Simulation summary

MoFe2Al [Fm-3m, #225] by LDA (remark: without LO-TO splitting) -> highest phonon wavenumber at q = 0 (without LO–TO splitting) 361 cm⁻¹
Sr2HfTiO6 [Pmm2, #25] by PBE (remark: doubtful) -> electron effective mass 1.28 m_e
Ru3AuAlB7 [Pm] by PBEsol -> ΔH_f -0.04 eV per atom
Ag3Zn [Pm-3m, #221] by PET-OMAD-S (machine-learned potential) -> ΔH_f -0.05 eV per atom
SiO2 [Pna21] by Vashishta (force field) -> cell volume per atom 14.1 Å3/atom [experiment: SiO2 (P3221): volume 12.58 Å³/atom (298 K, diffraction)]
La2WTe6 [R-3, #148], under 1.5 GPa by PBEsol -> cell volume per atom 29.8 Å3/atom
Cd3B2Pb3C2 [P-6m2, #187] by PBE -> cell volume per atom 20.0 Å3/atom
LiNbO2S [Cc, #9], biaxially strained by +0.75% in the (001) plane by PBEsol -> lattice parameter a 9.596 Å, b lattice parameter 5.692 Å, c-axis length 6.117 Å, ρ 4.091 g/cm3, ⟨d_NN⟩ 2.007 Å, shortest Nb–X distance (X in the first shell) 1.846 Å
ordered SnS0.5Se1.5 [C2, #5] by PET-OMat-S (machine-learned potential) (remark: doubtful: it relaxed to a cell whose proportions differ from the given one's by over 8%) -> B_0 9 GPa
HfSnO4 [Cmmm, #65], biaxially strained by -0.75% in the (001) plane by LDA -> cell volume per atom 12.1 Å3/atom
NbW [R-3m, #166] by PBE -> ρ 13.11 g/cm3, ⟨d_NN⟩ 2.816 Å, lattice parameter a 2.816 Å, c-axis length 15.31 Å, minimum W–neighbor distance d_min 2.816 Å
MnP-type nickel monosilicide, biaxially strained by +0.8% in the (001) plane by LDA -> energy relative to the unstrained structure 1.530 meV atom⁻¹, average in-plane normal stress (+ tensile, − compressive) 2.572 GPa